We ran r²SCAN on kesterite CZTSe [I-4, tetragonal] (+2% biaxial strain in the (001) plane) and found that its average volume per atom is 23 A^3/atom. In experiments on unstrained Cu2ZnSnSe4 (I-42m), the volume is 22.93 Å³/atom (diffraction).